Simulation summary

Task: estimate the r2SCAN+rVV10 result for cubic Si in Pm-3m, no. 221.
Answer: volume 16 Å^3/atom
When Si (Fd-3m) is measured, the volume is 20.02 Å³/atom (300 K, diffraction).

Task: estimate the PBEsol result for cubic ScAl3N4 in P-43m, no. 215.
Answer: volume 11 Å^3/atom